Simulation summary

CaMg2Ag2 (space group I4/mmm) (biaxially strained by +2% in the (100) plane) was studied in N12 (remark: without LO-TO splitting), where its highest Γ-point phonon frequency equals 290 cm^-1. Within DFT-PBEsol, Na3In3Se4S2 (space group C2/m) is found to have an electron effective mass of 0.13 m0. Within r2SCAN+rVV10, NbV2Al (space group I4/mmm) is found to have a heat of formation of -0.13 eV/atom. Within PET-OMat-S+D3(BJ) (machine-learned potential), LiCuS (space group Cmcm) is found to have a highest Γ-point phonon frequency of the simulation cell of 385.0 cm^-1. Hf2ZrTiSe8 (space group P3m1) was studied in r2SCAN+D3(BJ), where its lowest zone-center optical phonon frequency (negative if imaginary) equals 16.06 cm^-1. TiCu3In2 (space group P4/mmm) was studied in DFT-PBEsol, where its mean atomic volume equals 15.5 Å^3/atom. Within DFT-r2SCAN, HfRe (space group Pm-3m) (constrained to the TiRe lattice) is found to have an electron-phonon coupling constant λ of 0.267 and an electron mean free path λ (300 K) of 19.30 nm. B27 TiSi (biaxially strained by +1.6% in the (100) plane) was studied in SCAN, where its density of states within about 0.2 eV of the Fermi energy equals 0.283 states/eV per atom, its E_strained − E_unstrained equals 7.056 meV per atom and its mean in-plane stress (negative in compression) equals 4.916 GPa. Pt5Tl (space group Cmmm) was studied in DFT-r2SCAN, where its density of states within about 0.2 eV of the Fermi energy equals 0.929 states/eV per atom. InAl3P4 (space group P3m1) (+4.5% shear strain between [0001] and [1-100]) was studied in TASK, where its calculated bandgap equals 2.34 eV. La2AlInO6 (space group P21/c) was studied in DFT-HSE06, where its calculated direct band gap equals 5.963 eV. Within M06-SX, SrO (space group P63/mmc) (constrained to the BaO lattice) is found to have a calculated direct band gap of 3.155 eV. Experiment gives SrO (Fm-3m) a smallest direct gap of 5.79 eV (at X, at an unstated temperature, by optical measurements, on a single crystal).